With DFT (PBE), we obtain for YFeCo (P4/nmm) a cell volume per atom of 17.6 Å3/atom.

With DFT (r2SCAN), we obtain for Bi2SiO5 (Cmc21) a cell volume per atom of 14.0 Å3/atom.

With DFT (r2SCAN), we obtain for LuScO3 (R-3) a cell volume per atom of 12.6 Å3/atom.

Calculations on SrO2 (I4/mmm) with DFT (PBE) yield a cell volume per atom of 14.4 Å3/atom. Measurements on SrO2 (I4/mmm) find a volume of 13.76 Å³/atom (diffraction).

With DFT (r2SCAN), we obtain for MgBeSiO4 (I-4) a cell volume per atom of 10.4 Å3/atom.

With r2SCAN+U, we obtain for CoOF (P42/m) a cell volume per atom of 10.4 Å3/atom.

Calculations on NbSCl (P21/m) with DFT (r2SCAN) yield a cell volume per atom of 21.6 Å3/atom.

Calculations on SrV2O6 (Cc) with DFT (r2SCAN) yield a cell volume per atom of 13.2 Å3/atom. Measurements on SrV2O6 (Pnma) find a volume of 12.49 Å³/atom (diffraction).

With DFT (PBE), we obtain for PbSiO3 (Pna21) a cell volume per atom of 16.9 Å3/atom. As measured, PbSiO3 (P2/c) has a volume of 14.93 Å³/atom (diffraction).

Calculations on CuGaSiSe4 (I-4) with r2SCAN+rVV10 yield a cell volume per atom of 22.3 Å3/atom.

Calculations on Ag2TiIn (I4/mmm) with DFT (r2SCAN) yield a cell volume per atom of 18.2 Å3/atom.

Calculations on Th2NbVN6 (R3) with DFT (r2SCAN) yield a cell volume per atom of 12.6 Å3/atom.

With r2SCAN+rVV10, we obtain for YOsI (P-3m1) a cell volume per atom of 29.0 Å3/atom.

Calculations on Gd2Ag2Cd (P4/mbm) with DFT (r2SCAN) yield a cell volume per atom of 24.4 Å3/atom.

Calculations on BaMgGe (P4/nmm) with DFT (r2SCAN) yield a cell volume per atom of 28.8 Å3/atom. In experiments on it, the volume is 28.42 Å³/atom (diffraction).

With DFT (r2SCAN), we obtain for Sc2Be3Ga (R-3m) a cell volume per atom of 13.9 Å3/atom.